## tungsten sulfide WS₂ in P6₃/mmc, #194
r²SCAN+D3(BJ) results
lowest zone-centre optic mode frequency (negative when imaginary): 25.70 cm-1

## Al8P2As3Sb3 in P3m1, +2.4% uniaxial strain along [0001]
PET-MAD-S 1.6 (machine-learned potential) results
strain-induced change in total energy: 5.317 meV atom⁻¹
uniaxial stress σ (positive in tension): 2.892 GPa

## ordered Zn₀.₅Cd₀.₅Cl₂, sheet
hybrid DFT (HSE06) results
conduction band minimum below the vacuum level: 3.06 eV

## Br1 Cs2 Na2 P1 in P4mm, #99
GW (G0W0@PBE) results
calculated energy band gap: 0.85 eV

## chromium iron arsenide CrFeAs in P6̄2m, #189
SevenNet-0 (machine-learned potential) results
remark: not the ground state
cell volume per atom: 13.0 Å³/atom

## Cd1 Hg1 Se1 Te1 in P3m1, #156, strained +4.5% in shear between [0001] and [112̄0]
DFT (r2SCAN) results
strain-induced change in total energy: 2.274 meV atom⁻¹
shear component of the stress tensor: 0.496 GPa

## tantalum cobalt boride Ta₂CoB₂ in P4/mbm, #127
DFT (PBE) results
magnetic moment per atom: 0.00 Bohr magnetons per atom

## WMoS2Se2 in P-3m1, +1% uniaxial strain along [1-100]
r²SCAN+D3(BJ) results
cell volume per atom: 19.3 Å³/atom

## ordered W₀.₅Mo₀.₅Se₂ in P6̄m2, #187, ε_biax = +4.5% in the (0001) plane, all other strains zero
PBE+D3(BJ) results
strain-induced change in total energy: 52.21 meV atom⁻¹
average in-plane stress (tensile positive): 8.705 GPa

## CrNbN2 in P3m1
MACE-MPA-0 (machine-learned potential) results
cell volume per atom: 11.4 Å³/atom

## hafnium zirconium titanium nitride HfZrTi₂N₄ in R3m, #160, ε_biax = +3% in the (0001) plane, all other strains zero
PET-OMAD-S (machine-learned potential) results
strain-induced change in total energy: 31.62 meV atom⁻¹
average in-plane stress (tensile positive): 15.19 GPa

## argutite (GeO₂), ε_[100] = -0.8%, uniaxial
rigid-ion Morse (force field) results
cell volume per atom: 9.4 Å³/atom
observed: unstrained GeO2 (P42/mnm): volume = 9.22 Å³/atom (diffraction)

## Ge1 Li4 O6 Si1 in Cm, #8, ε_[001] = +1.2%, uniaxial
rigid-ion Morse (force field) results
strain-induced change in total energy: 0.530 meV atom⁻¹
uniaxial stress σ (positive in tension): 1.345 GPa

## rock-salt CrN in Fm-3m
DFT (PBE) results
remark: not the ground state
magnetic moment per atom: 1.23 Bohr magnetons per atom

## As1 Ga1 In1 N1 in Pmm2, #25
PET-OMat-S (machine-learned potential) results
remark: without LO-TO splitting
highest phonon wavenumber at q = 0 (without LO–TO splitting): 424 cm-1

## gold carbide Au₄C₃ in R3̄m, #166
DFT (PBE) results
DOS near E_F (about ±0.2 eV): 0.472 states/eV per atom